According to a Pourbaix diagram (r2SCAN+rVV10, with tabulated energies of ions and oxides), BiSe (Pnnm) has a largest share of its atoms other than O and H that dissolve or leave as gas at pH 7 from −0.7 to 0.7 V of 50 %, a volume of the solids with oxygen that it turns into where it is least stable at pH 7 from −0.7 to 0.7 V, over its own of 0.0 and a largest driving force to decompose in water at pH 7 from −0.7 to 0.7 V of 0.78 eV per atom. At the a Pourbaix diagram (r2SCAN+rVV10, with tabulated energies of ions and oxides) level, Na2PdSe2 (Cmc21) shows a largest share of its atoms other than O and H that dissolve or leave as gas at pH 7 from −0.7 to 0.7 V of 80 %, a volume of the solids with oxygen that it turns into where it is least stable at pH 7 from −0.7 to 0.7 V, over its own of 0.0 and a largest driving force to decompose in water at pH 7 from −0.7 to 0.7 V of 0.73 eV per atom. At the a Pourbaix diagram (r2SCAN+rVV10, with tabulated energies of ions and oxides) level, NaBiSe₂ (R-3m) shows a largest share of its atoms other than O and H that dissolve or leave as gas at pH 7 from −0.7 to 0.7 V of 75 %, a volume of the solids with oxygen that it turns into where it is least stable at pH 7 from −0.7 to 0.7 V, over its own of 0.0 and a largest driving force to decompose in water at pH 7 from −0.7 to 0.7 V of 0.64 eV per atom.